## L12 HfIr3, at 2 GPa
LDA results
volume: 14.8 Å3/atom
experiment: HfIr3 (Pm-3m) at ambient pressure: volume 15.13 Å³/atom (diffraction)

## rutile stannic oxide [P42/mnm, no. 136], -0.75% biaxial strain in the (100) plane
PET-OMat-S+D3(BJ) (machine-learned potential) results
volume: 12.4 Å3/atom
experiment: unstrained SnO2 (P42/mnm): volume 11.92 Å³/atom (diffraction)

## nitrogen monosulfide [P21/c, no. 14], at 6 GPa
PBEsol+D4 results
volume: 12.7 Å3/atom

## O4 Pb1 Zr1 [I-4m2, no. 119]
rSCAN results
volume: 15.2 Å3/atom

## Rb1 Sb1 Zn1 [P-6m2, no. 187]
r²SCAN results
volume: 33.8 Å3/atom

## ordered In0.25Al0.75As0.5Sb0.5 [Cm, no. 8]
r²SCAN results
volume: 27.4 Å3/atom

## Cu2 Li1 S4 Sb1 [I-42m, no. 121]
vdW-DF3-opt1 results
volume: 19.8 Å3/atom

## Cr1 Cu2 S4 [I-42m, no. 121], at 8 GPa
LDA results
volume: 15.6 Å3/atom

## Br1 Cl1 I1 Li3 [Cc, no. 9], +1.5% biaxial strain in the (100) plane
r²SCAN results
volume: 26.3 Å3/atom

## BaSrZr2O6 [R3]
PBEsol results
volume: 15.3 Å3/atom

## ordered Sr0.5Ca0.5SnO3 [Imm2, no. 44]
SevenNet-0+D3(BJ) (machine-learned potential) results
volume: 13.1 Å3/atom

## ordered Ba0.75Sr0.25 [Fm-3m, no. 225]
r²SCAN results
volume: 62.7 Å3/atom

## Lu1 Na1 O2 [P63/mmc, no. 194]
BEEF-vdW results
volume: 13.8 Å3/atom

## GaAl2NP2 [Imm2], at 6 GPa
PBEsol results
volume: 15.9 Å3/atom

## C1 N1 Ta2 V2 [Imm2, no. 44]
PET-OMat-S (machine-learned potential) results
volume: 12.6 Å3/atom

## Sc3As2S [Immm], at 15 GPa
MS-B86bl results
volume: 17.5 Å3/atom

## 1T-platinum ditelluride
HSE06 results
volume: 25.2 Å3/atom
experiment: volume 24.43 Å³/atom (diffraction)

## Cu2ZnSnS4 [Pmn21]
PET-MAD-S 1.6+D3(BJ) (machine-learned potential) results
volume: 19.5 Å3/atom
experiment: Cu2ZnSnS4 (I-4): volume 20.02 Å³/atom (293 K, diffraction)

## barium sulphide [R3m, no. 160]
AM05 results
volume: 32.0 Å3/atom
experiment: BaS (Fm-3m): volume 32.58 Å³/atom (diffraction)

## Al1 Ba2 Si1 Zn2 [P-6m2, no. 187]
r2SCAN+SOC results
volume: 28.4 Å3/atom

## B2 Cr1 V1 [Amm2, no. 38], at 10 GPa
HSE06 results
volume: 8.2 Å3/atom

## ordered In0.5Al0.5P [R3m, no. 160], +2% biaxial strain in the (11-20) plane
PBEsol results
volume: 23.5 Å3/atom

## Ba1 Ga1 Pd1 Sr1 [R3m, no. 160]
HSEsol results
volume: 35.7 Å3/atom

## Hg1 S4 Sn3 [Cmmm, no. 65]
PET-OMat-S (machine-learned potential) results
volume: 24.1 Å3/atom